Simulation summary

Crystal  Space group  System  lab value  Functional  Remark  Result
Al4Ag3  I4/mmm  -  -  r2SCAN meta-GGA  -  lattice parameter a 2.849 angstrom; c lattice constant 28.31 angstrom
CdGeN2 (cadmium germanium nitride)  P3m1  +1% biaxial strain in the (0001) plane, indexed on the ordered cell  -  r2SCAN meta-GGA  doubtful  average DOS within approximately ±0.4 eV of the Fermi level 0.109 states/eV per atom
(11-20) Ge3Si surface  P3m1  film thickness: 12.0 Å, termination: H  -  HSE06 hybrid DFT  -  theoretical minimum direct band gap 1.662 eV
MgCdO2  P4/mmm  (110) surface, 11.5 Å film  -  PW91  -  electron affinity 3.86 eV
AlGaIn2AsN3  Pm  -  -  DFT (PBE)  -  average volume per atom 16.1 Å^3/atom
MoWS4  P-6m2  Sb_S center (next to 3 W), sublattice concentration 1/16  undoped MoWS4 (alloy, P63/mmc): band gap = 1.4 eV (photoluminescence at ambient conditions)  DFT-LDA  -  theoretical largest energy gap near the Fermi level 0.645 eV; theoretical E_LUMO − E_HOMO 0.000 eV
Ni2CuI6  C2/m  sheet, N = 2 layers  -  r2SCAN+rVV10  not the ground state  E_vac − EF 5.66 eV
(110) chalcopyrite-type LiPN2 surface  -  9.7 Å slab  -  PBE+D3(BJ)  -  electron affinity 3.18 eV